{"compound": "trigonal Co2AlGe2", "space_group": "P-3m1", "system": "+1% biaxial strain in the (0001) plane", "method": "LDA", "N(E) within ~0.2 eV of E_F [states/eV per atom]": 0.356, "energy relative to the unstrained structure [meV atom⁻¹]": 2.291, "average in-plane stress (tensile positive) [GPa]": 2.744}
{"compound": "hexagonal triiron nitride", "space_group": "P6_322", "method": "HSE12", "net spin moment [μB/atom]": 2.39, "measured": "saturation moment per atom = 1.5 μB (ε)"}
{"compound": "Rb2In2PbSn", "space_group": "P4mm", "system": "+3.6% shear strain between [001] and [110]", "method": "HISS", "energy relative to the unstrained structure [meV atom⁻¹]": 0.865, "shear stress τ [GPa]": 0.233}
{"compound": "trigonal ordered Sn0.5Ge0.5", "space_group": "P3m1", "method": "HSE06", "cell volume per atom [Å³/atom]": 29.0}
{"compound": "tetragonal Hf3VC2N2", "space_group": "P4mm", "method": "SCAN", "remark": "doubtful: the run may have ended in a false, metastable or unconverged electronic or spin state", "cell volume per atom [Å³/atom]": 11.2}
{"compound": "AgGa3As2Te2", "space_group": "P-4m2", "method": "PBEsol", "remark": "doubtful: two programs disagree under PBEsol", "cell volume per atom [Å³/atom]": 26.2}
{"compound": "LiNbO3-type ZnSnO3", "space_group": "R3c", "system": "+3% biaxial strain in the (11-20) plane", "method": "r²SCAN+D3(BJ)-ATM", "remark": "without LO-TO splitting", "top zone-centre optical mode [cm⁻¹]": 677}
{"compound": "orthorhombic strontium yttrate", "space_group": "Cmcm", "method": "HSEsol+SOC", "computed E_gap [eV]": 4.60, "measured": "SrY2O4 (Pnma): band gap = 6.1 eV (vacuum-ultraviolet reflectance)"}
{"compound": "tetragonal MgCu2Ga", "space_group": "P4/mmm", "system": "+1.2% shear strain between [100] and [001]", "method": "r2SCAN", "⟨d_NN⟩ [Å]": 2.626, "shortest bond length from Ga to its first coordination sphere [Å]": 2.626, "maximum first-shell bond length around gallium [Å]": 2.879}
{"compound": "monoclinic ordered Al0.5Ga0.5", "space_group": "Cm", "method": "HSE06", "cell volume per atom [Å³/atom]": 22.4}
{"compound": "rhombohedral Hg3Zn4Se7", "space_group": "R3", "method": "r2SCAN", "cell volume per atom [Å³/atom]": 25.4}
{"compound": "HfTiZr2S6Se2", "space_group": "Cm", "method": "LDA", "remark": "doubtful: it includes the strain energy of another functional's geometry", "formation energy [eV atom⁻¹]": -1.53}
{"compound": "monoclinic wolframite-type cupric tungstate", "system": "+3% biaxial strain in the (010) plane, other dimensions held", "method": "PBEsol", "remark": "not the ground state", "highest spin magnetic moment among all atomic sites [Bohr magnetons]": 0.611, "measured": "unstrained CuWO4 (triclinic cuproscheelite, P-1): ordered moment = 0.67 μB (for Cu)"}
{"compound": "tetragonal LaY4Cd", "space_group": "P4/mmm", "method": "r2SCAN", "remark": "doubtful", "phonon contribution to the basal-plane electrical resistivity at 300 K [micro-ohm cm]": 118.3, "c-axis ρ_e-ph at 300 K [micro-ohm cm]": 228.3, "electron-phonon interaction constant lambda": 0.939, "electron mean free path at 300 K [nm]": 1.494}
{"compound": "rhombohedral Pb4SnSTe4", "space_group": "R-3m", "system": "-1% biaxial strain in the (10-10) plane", "method": "r²SCAN+rVV10", "computed direct band gap [eV]": 0.574}
{"compound": "hexagonal Nb3Co2Ga3", "space_group": "P-62m", "method": "r2SCAN", "density [g/cm^3]": 8.315, "⟨d_NN⟩ [Å]": 2.591, "lattice parameter a [Å]": 6.795, "c-axis length [Å]": 3.025, "average Ga-site bond length (12 nearest neighbors) [Å]": 2.834}